First-principles data

DFT (r2SCAN) gives Sn$_3$Cu$_2$Ag$_{10}$Sb (#6) a lattice parameter a of 6.019 angstrom, a lattice parameter b of 4.708 angstrom and a unit-cell edge length c of 10.28 angstrom.

DFT (PBEsol) gives a (10$\bar{1}$0)-oriented surface of CdLi (#166) (3.5-Å-thick slab) an average nearest-neighbor distance of 2.836 angstrom, a z$_{max}$ − z$_{min}$ of the slab's atomic positions of 2.374 angstrom and a shortest interatomic distance of 2.818 angstrom.

rVV10 predicts that a sheet of PbSnS2 (Amm2) (3 layers) (remark: doubtful) has a CBM depth below vacuum of 2.90 eV.

DFT (LDA) gives a (11$\bar{2}$0)-oriented surface of ordered In$_{0.5}$Al$_{0.5}$N (#166) (7.7-Å-thick slab) (remark: doubtful: it includes the strain energy of another functional's geometry) a surface energy σ of 2.16 J/m².

PET-OMAD-S (machine-learned potential) predicts that AlZnPdSc (#216) has a G$_H$ of 35.86 GPa, a Young's modulus E in the Hill approximation of 97.24 GPa, a stiffness matrix element C11 of 133.2 GPa, a stiffness matrix element C12 of 102.1 GPa, a stiffness matrix element C44 of 62.15 GPa and a Hill-averaged Poisson ratio of 0.356.

DFT (PBEsol) predicts that Li$_5$NaS$_6$ (#38) has a calculated density of 1.987 g/cc, an average nearest-neighbor distance of 2.374 angstrom, a lattice parameter a of 4.984 angstrom, a lattice parameter b of 12.02 angstrom, a unit-cell edge length c of 6.979 angstrom and a mean bond length at the Na site for 6-fold coordination of 2.717 angstrom.

vdW-DF-cx predicts that HfTe$_2$ (#164) (remark: doubtful: it includes the strain energy of another functional's geometry) has an enthalpy of formation of -0.82 eV atom⁻¹.

MACE-MPA-0 (machine-learned potential) predicts that monoclinic LiAlSe2 (Cm) has an average volume per atom of 23.7 Å^3/atom.

DFT (PBE) gives a (11$\bar{2}$0)-oriented surface of Al$_2$Ga$_2$InAs$_5$ (#160) (8.1-Å-thick slab) (remark: doubtful: it includes the strain energy of another functional's geometry) a surface energy σ of 0.53 J/m².

PET-OMAD-S+D3(BJ) (machine-learned potential) predicts that a sheet of MgCdCl2Br2 (Cm) (1 layer) has an energy of cleavage of 0.29 J/m².

optB88-vdW gives an atomically thin sheet of ReSSe (#164) (1 monolayer) (remark: doubtful) a workfunction of 4.58 eV.

DFT (PBEsol) gives a neutral Ge vacancy (site 1 of 2) in SiGe (P63mc) (32-atom cell) an average outward movement of the atoms coordinating the defect site of -0.305 angstrom and a maximum host-atom displacement Δr$_{max}$ of 0.333 angstrom.

DFT (PBEsol) gives a (11$\bar{2}$0)-oriented surface of AlGa$_2$N$_3$ (#156) (6.3-Å-thick slab) a CBM depth below vacuum of 3.94 eV.

DFT (LDA) gives a (11$\bar{2}$0)-oriented surface of CSi$_3$ (#156) (8.4-Å-thick slab) (remark: doubtful: it includes the strain energy of another functional's geometry) a surface energy σ of 0.84 J/m².

DFT (PBEsol) gives a (1 0 0)-oriented surface of WTa (#12) (6.4-Å-thick slab) a surface energy σ of 3.85 J/m².

DFT (r2SCAN) predicts that ordered TlSe$_{0.5}$S$_{0.5}$ (#46) has a hole conductivity effective mass (directional harmonic mean) of 0.517 mₑ and an energy relative to the composition-weighted average of TlSe and TlS in their I4/mcm forms of 4.081 meV/atom.

hybrid DFT (HSE06) gives a (3 1 1)-oriented surface of cubic SrF$_2$ (13.9-Å-thick slab) (remark: doubtful: the cell's symmetry or starting geometry may have kept it from a lower structure) a computed E$_g$ of 7.00 eV.

PET-MAD-S 1.6 (machine-learned potential) gives monoclinic K3RbF2Cl2 (Pm) an average volume per atom of 27.9 Å^3/atom.

PBE+D3(BJ) gives Bi$_2$Se$_3$ (#12) an average volume per atom of 28.2 Å^3/atom. In experiments on Bi2Se3 (R-3m), the volume is 28.38 Å³/atom (diffraction).

PBE+D3(BJ) predicts that Sb substituting for Se (site 1 of 6) in HfZrSnSe6 (P3m1) (1 in 24) (remark: doubtful) has a net μ$_{spin}$ per cell of 0.288 μB and a highest spin moment of any atom of 0.047 μB.

DFT (PBEsol) predicts that N$_{Ga}$ (next to 2 Ge) in Ga$_{13}$Ge$_2$ (#166) (1-in-26 replacement) has a density of states within about 0.4 eV of the Fermi energy of 0.341 states/eV per atom.

DFT (r2SCAN) gives a (1 1 0)-oriented surface of Th$_3$B$_2$C$_3$ (#10) (7.8-Å-thick slab) a density of states within about 0.2 eV of the Fermi energy of 0.262 states/eV per atom.

DFT (PBEsol) gives Mg$_7$SiN$_6$ (#72) a computed E$_g$ of 1.56 eV.

revPBE gives neutral V$_{Zn}$ (site 1 of 3) in ordered Mg$_{0.25}$Zn$_{0.75}$S (#156) (periodic cell with 32 atoms) (remark: doubtful: the moment doesn't fit the electron count, so bands are partly filled on this k-mesh) a net μ$_{spin}$ per cell of 1.58 μB and a highest spin moment of any atom of 0.330 μB.